Calculated properties

EuPtCd (Pnma, no. 62) | PBE+U | magnetization M: 2.36 Bohr magnetons per atom
MnPtNi6 (P4/mmm, no. 123), at 20 GPa | DFT (PBE) | magnetization M: 0.77 Bohr magnetons per atom
Cr3Nb2N5 (R-3m, no. 166), at 3 GPa | DFT (PBE) | magnetization M: 0.58 Bohr magnetons per atom
TiNbO4 (I-4m2, no. 119) | DFT (PBEsol) | magnetization M: 0.10 Bohr magnetons per atom
Hf2NbCr2N5 (R3m, no. 160), -3% biaxial strain in the (0001) plane, other dimensions held | DFT-LDA (remark: doubtful) | magnetization M: 0.31 Bohr magnetons per atom
cobalt aluminide (CoAl) (P6_3/mmc, no. 194) | DFT (PBEsol) | magnetization M: 0.34 Bohr magnetons per atom
FePd3Cu3Al (P-4m2, no. 115), +0.8% biaxial strain in the (001) plane | DFT (PBEsol) | magnetization M: 0.45 Bohr magnetons per atom
beta-copper pyrophosphate (C2/m, no. 12), +1% biaxial strain in the (100) plane | DFT (PBEsol) (remark: not the ground state) | magnetization M: 0.16 Bohr magnetons per atom
Ru2CoSn (P4_2/mmc, no. 131) | DFT (PBE) | magnetization M: 0.63 Bohr magnetons per atom
Hf3VO8 (Pmm2, no. 25) | DFT-LDA | magnetization M: 0.08 Bohr magnetons per atom
Mn6AuGaC2 (P4/mmm, no. 123), +1% biaxial strain in the (100) plane, other dimensions held | r2SCAN meta-GGA | magnetization M: 1.88 Bohr magnetons per atom
face-centered cubic nickel, spins alternating (111) planes | DFT (PBEsol) | magnetization M: 0.00 Bohr magnetons per atom [measured: Ni (fcc, Fm-3m): saturation moment per atom = 0.6 μB]
CoPt (Pm-3m, no. 221) | DFT-LDA | magnetization M: 1.03 Bohr magnetons per atom [measured: CoPt (tetragonal, P4/mmm): saturation moment per atom = 1.18 μB]
TiReS4 (P-6m2) | PBE+D3(BJ) | magnetization M: 0.08 Bohr magnetons per atom
BaNi2P2O8 (R-3, no. 148), +1.5% biaxial strain in the (10-10) plane | DFT (PBEsol) | magnetization M: 0.00 Bohr magnetons per atom
LaYV2O6 (P-3m1), spins ferromagnetic | HSE06 hybrid DFT | magnetization M: 0.40 Bohr magnetons per atom
Ru4CoNiAl6 (Cmmm, no. 65), +2% biaxial strain in the (001) plane, other dimensions held | DFT (PBEsol) | magnetization M: 0.04 Bohr magnetons per atom
MnFePtNi9 (P4mm, no. 99) | r2SCAN meta-GGA | magnetization M: 1.13 Bohr magnetons per atom
rutile-type vanadium(II) fluoride | PBE+U | magnetization M: 1.00 Bohr magnetons per atom
vanadium monoselenide (VSe) (P6_3mc, no. 186) | DFT (PBE) | magnetization M: 1.50 Bohr magnetons per atom
TiV2NbO8 (Cmmm) | DFT (PBEsol) | magnetization M: 0.25 Bohr magnetons per atom
CdI2-type iron(II) bromide (P-3m1, no. 164) | r2SCAN+rVV10 | magnetization M: 0.00 Bohr magnetons per atom [measured: saturation moment per atom = 1.416 μB (in a saturating field, 4.2 K, magnetization above the metamagnetic transition at 3.15 T)]
corundum vanadium sesquioxide (R-3c, no. 167), +0.75% biaxial strain in the (0001) plane | DFT-LDA | magnetization M: 0.39 Bohr magnetons per atom
Fe4InAlB4 (Cmmm, no. 65) | AM05 (remark: not the ground state) | magnetization M: 0.52 Bohr magnetons per atom